{"formula": "KLaP2S6", "sg": "P21/c", "xc": "r2SCAN+rVV10", "cell volume per atom [Å^3/atom]": 24.0, "measured": "volume 24.10 Å³/atom (169 K, diffraction)"}
{"formula": "YScN2", "sg": "R-3m, No. 166", "xc": "an optimally tuned hybrid (PBE-based)", "tuned SR EXX fraction [%]": 14.9, "⟨r²⟩ − ⟨r⟩² of the Wannier function used for tuning [Å²]": 1.97}
{"formula": "KSO2Br", "sg": "Pmmn, No. 59", "case": "N_O center", "xc": "r2SCAN+rVV10, against HSE06's band edges", "depth of the defect's deepest level from the nearer band edge [eV]": 1.33, "acceptor ionization energy [eV]": 1.33, "classical capture barrier height in the configuration coordinate diagram [eV]": 0.07, "acceptor-related photoluminescence band maximum ħω_max [eV]": 0.49}
{"formula": "ScMnSi(11-21) slab", "sg": "P-62m, No. 189", "xc": "PET-MAD, on structures that it relaxed and DFT didn't", "remark": "on the MnSi side of (11−21), next to Mn and Sc", "ΔE‡(CH4* dissociation, MLIP//MLIP) [eV]": 0.32, "MLIP transition-state energy for CH4 dissociation on MLIP-relaxed structures [eV]": -0.12, "E_ads(dissociated CH4, adjacent fragments, MLIP//MLIP) [eV]": -1.42}